DFT results

| Formula | Space group | Case | Method | Remark | Highest optical phonon frequency at Γ [cm-1] | lab value |
|---|---|---|---|---|---|---|
| SrBi2S4 (strontium bismuth sulfide) | #166 | - | LDA | without LO-TO splitting | 270 | - |
| ordered Ba0.5Ca0.5NbO3 | #225 | at 7.5 GPa | PET-OMat-S (machine-learned potential) | without LO-TO splitting | 830 | - |
| Sr2Au intermetallic | #58 | - | PET-MAD-S 1.6 (machine-learned potential) | without LO-TO splitting | 126 | - |
| ScZn2 intermetallic | #191 | -2% biaxial strain in the (0001) plane | r²SCAN | without LO-TO splitting | 245 | - |
| La2Ni2O3N | Fmmm | - | r²SCAN | without LO-TO splitting | 598 | - |
| Mg6S5Se | #12 | - | r²SCAN | without LO-TO splitting | 362 | - |
| ScHfZnCd | P4mm | - | PBEsol | without LO-TO splitting | 202 | - |
| Cu5Ni intermetallic | #123 | - | HSE06 | without LO-TO splitting | 260 | - |
| ordered In0.75Ga0.25As0.25P0.25Sb0.5 | #8 | - | PBEsol | without LO-TO splitting | 328 | - |
| Sc3Zn2In | P4/mmm | - | SevenNet-0 (machine-learned potential) | without LO-TO splitting | 168 | - |
| BaZnIn3 intermetallic | #107 | - | HISS | without LO-TO splitting | 176 | - |
| YTl2InCl6 (yttrium thallium indium chloride) | #146 | - | PET-OMat-S (machine-learned potential) | without LO-TO splitting | 248 | - |
| Ca3Al2As4 (calcium aluminum arsenide) | #15 | -1.2% biaxial strain in the (010) plane | PET-MAD-S 1.6 (machine-learned potential) | without LO-TO splitting | 377 | - |
| Sc4In2C (scandium indium carbide) | #139 | - | PBEsol | without LO-TO splitting | 504 | - |
| Cd4MnSe2Te3 | #44 | - | r²SCAN | not the ground state; without LO-TO splitting | 198 | - |
| BaCa2O3 (barium calcium oxide) | #71 | - | MACE-MPA-0 (machine-learned potential) | without LO-TO splitting | 436 | - |
| BaSr4N2O2 | #12 | - | MACE-MPA-0 (machine-learned potential) | without LO-TO splitting | 405 | - |
| CdI2-type silicon disulfide | #164 | +1% uniaxial strain along [11-20] | PET-OMat-S+D3(BJ) (machine-learned potential) | without LO-TO splitting | 569 | unstrained SiS2 (bulk chain structure of edge-sharing tetrahedra, Ibam): highest zone-centre phonon = 630 cm⁻¹ (Raman) |
| RbNaMgO2 (rubidium sodium magnesium oxide) | #15 | +3% biaxial strain in the (001) plane | r²SCAN | without LO-TO splitting | 543 | - |
| Rb2PdH6 | Fm-3m | -0.8% uniaxial strain along [110] | PBEsol | without LO-TO splitting | 1951 | - |
| W2CuGa | Pmmm | - | PET-MAD-S 1.6 (machine-learned potential) | without LO-TO splitting | 232 | - |
| NiAs-type AlAs | P63/mmc | +2% uniaxial strain along [0001], other dimensions held | PBEsol | without LO-TO splitting | 350 | unstrained AlAs (zinc blende, F-43m): highest zone-centre phonon = 363 cm⁻¹ (Raman) |
| ZnIn2Se4 (zinc indium selenide) | #111 | +2% biaxial strain in the (001) plane, other dimensions held | HISS | without LO-TO splitting | 214 | - |
| N (nitrogen) | #20 | - | rVV10 | without LO-TO splitting | 2318 | N2 (Pa-3): highest zone-centre phonon = 2328 cm⁻¹ (Raman) |